NdInOSe2 in P4/nmm
functional: PBEsol
formation energy from the elements: -1.74 eV atom⁻¹

MgTiNiCu in F-43m
functional: LDA
formation energy from the elements: -0.19 eV atom⁻¹

ZrRuTe in F-43m, [111] axis strained uniaxially by +2.4%
functional: PBEsol
lowest optical-branch frequency at the BZ center (negative for an imaginary mode): 176.7 cm⁻¹

Pt3TeSSe4 in P3m1, +1% biaxial strain in the (0001) plane
functional: rVV10
remark: without LO-TO splitting
highest Γ-point phonon frequency: 265 cm⁻¹

FeCuN in P4/nmm, at 4 GPa
functional: PBEsol
total magnetic moment per atom: 0.65 μ_B/atom

AlN in P42/mnm
functional: PBEsol
remark: without LO-TO splitting
highest Γ-point phonon frequency: 806 cm⁻¹
experiment: AlN (F-43m): highest zone-centre phonon = 646 cm⁻¹ (film, infrared spectroscopic ellipsometry)

KRbNaInF6 in F-43m
functional: N12-SX
atomic volume: 16.2 Å³ per atom

Rb2NbSeCl5 in I4mm, at 6 GPa
functional: r2SCAN
atomic volume: 23.9 Å³ per atom

TaAg2In in P4mm
functional: HSE06
DOS within ~0.2 eV of E_F: 0.349 states/eV per atom
average v_F: 6.385 10⁵ m/s

Ni2AuSi in P4/mmm
functional: LDA
atomic volume: 12.1 Å³ per atom

MgAg2SnSe3Te in Cm
functional: PET-OMat-S (machine-learned potential)
bulk modulus B_0: 41 GPa

Na2CaGeCl6 in R3, at 2 gigapascals
functional: HSE06
calculated E_g^dir: 5.058 eV

RbK2ScCl6 in R-3, under uniaxial strain of +1.5% in the [11-20] direction, other dimensions fixed
functional: PBEsol
calculated E_g^dir: 4.245 eV

InGaAl2N3As in Pm
functional: PBEsol
calculated band gap E_g: 0.00 eV

Cr2Sn3Ge in Amm2
functional: HSE06
formation energy from the elements: 0.72 eV atom⁻¹

AgVGe in P4/nmm
functional: SevenNet-l3i5 (machine-learned potential)
formation energy from the elements: -0.08 eV atom⁻¹